When Ga5ScN6 in Pmm2 is calculated with r²SCAN, the volume is 12 Å³/atom.

Measurements on unstrained GeO2 (P42/mnm) find a volume of 9.26 Å³/atom (diffraction). We ran r²SCAN on GeO2 in C2/m (+1% uniaxial strain along [001]) and found that its volume is 22 Å³/atom.

We ran HSE on CaCu in Pm-3m and found that its volume is 24 Å³/atom.

We ran HSE on Ti8Ru3Cu5 in P4mm and found that its volume is 14 Å³/atom.

When Al₄AsGa₂P₅ in P3m1 is calculated with GAM, the volume is 21 Å³/atom.

We ran PET-MAD-S 1.6+D3(BJ) (machine-learned potential) on F₆Li₈S in R-3 and found that its volume is 10 Å³/atom.

When Al₆HfTiTl₄ in Pmm2 is calculated with r²SCAN, the volume is 21 Å³/atom.

When Ga₂O₄V in Imma is calculated with CHGNet 0.3.0 (machine-learned potential), the volume is 11 Å³/atom.